In experiments on unstrained C9H5N (P-1), the volume is 11.57 Å³/atom (173 K, diffraction).
Task: estimate the r²SCAN+D3(BJ) result for C₉H₅N (space group #2) (-0.75% (001) biaxial strain).
Answer: atomic volume 10.7 Å3/atom

Q: What does DFT-r2SCAN give for ordered Hf₀.₅Zr₀.₅SnS₄ (space group #12) (+2.4% (001) biaxial strain)?
A: The atomic volume is 24.6 Å3/atom.

Task: estimate the PET-OMat-S (machine-learned potential) result for In₃Ag₂Co₂Sb₃ (space group #156).
Answer: atomic volume 22.0 Å3/atom

Q: What does DFT-HSE06 give for Ni₅GaP (space group #123)?
A: The atomic volume is 11.2 Å3/atom.

Task: estimate the SevenNet-0 (machine-learned potential) result for CsIF₆ (cesium hexafluoroiodate(V)) (space group #166).
Answer: atomic volume 23.9 Å3/atom

Q: What does DFT-HSE06 give for Hf₂Nb₃MoN₆ (space group #38) (-1% (001) biaxial strain)?
A: The atomic volume is 10.5 Å3/atom.

Task: estimate the PET-OMat-S (machine-learned potential) result for Hf4Ga2S (space group C2/m).
Answer: atomic volume 18.9 Å3/atom

In experiments on unstrained CdO (Fm-3m), the volume is 12.95 Å³/atom (diffraction).
Task: estimate the DFT-HSE06 result for CdO (space group Fm-3m) (+1% biaxial strain in the (110) plane).
Answer: atomic volume 13.2 Å3/atom

Q: What does DFT-r2SCAN give for In₄NAs₂Sb (space group #160) (-1% axial strain in the [0001] direction)?
A: The atomic volume is 26.5 Å3/atom.

Task: estimate the DFT (LDA) result for PbRu2S6 (space group P-31m).
Answer: atomic volume 17.9 Å3/atom

Q: What does DFT-PBEsol give for Li₂YScS₄ (space group #10)?
A: The atomic volume is 18.5 Å3/atom.

Q: What does PET-OMat-S (machine-learned potential) give for Fe₃Co₄Ni₅ (space group #25) (+1% (001) biaxial strain)?
A: The atomic volume is 11.1 Å3/atom.

Task: estimate the vdW-DF2 result for Hf₅In₂N₃ (space group #166).
Answer: atomic volume 16.8 Å3/atom

Q: What does DFT-PBEsol give for Zn₂Sn₂BiAsSb₂ (space group #1) (-2.4% axial strain in the [001] direction)?
A: The atomic volume is 29.8 Å3/atom.

Q: What does DFT-r2SCAN give for MgMnO₃ (space group #63) (remark: not the ground state)?
A: The atomic volume is 13.5 Å3/atom.

Q: What does DFT-r2SCAN give for ordered PbS₀.₆₂₅Se₀.₁₂₅Te₀.₂₅ (space group #10) (+1.5% axial strain in the [001] direction)?
A: The atomic volume is 29.1 Å3/atom.

Task: estimate the r²SCAN+D3(BJ) result for C4H10Se (space group P21) (at 3 GPa).
Answer: atomic volume 7.7 Å3/atom

Q: What does DFT-PBEsol give for ScTe4 (space group P4/mcc)?
A: The atomic volume is 30.0 Å3/atom.

Task: estimate the r²SCAN+rVV10 result for Ni2CuSe6 (space group C2/m).
Answer: atomic volume 18.3 Å3/atom

Task: estimate the SevenNet-l3i5 (machine-learned potential) result for YAlO₂S (space group #99).
Answer: atomic volume 14.7 Å3/atom

Task: estimate the DFT (LDA) result for Cu₇Pb (space group #225).
Answer: atomic volume 12.6 Å3/atom

Task: estimate the DFT-r2SCAN result for CdZrF₆ (cadmium hexafluorozirconate) (space group #163) (-1.5% (0001) biaxial strain).
Answer: atomic volume 15.5 Å3/atom

Task: estimate the SOGGA result for K₂HgSiTe₄ (space group #125) (P4̄2m configuration, 100% heteroatomic pairs).
Answer: atomic volume 31.4 Å3/atom

Q: What does PET-OMat-S (machine-learned potential) give for RuPt₂NiAl₄ (space group #65) (-1% (010) biaxial strain)?
A: The atomic volume is 13.6 Å3/atom.